First-principles data

cubic calcium metasilicate perovskite (No. 221), pressurized to 9 GPa by N12 → conduction-band effective mass 0.44 m_e
C40 titanium disilicide, pressurized to 4.5 GPa by HSE06 → V/N 13.5 Å³ per atom [experiment: TiSi2 (Fddd) at ambient pressure: volume = 14.14 Å³/atom (diffraction)]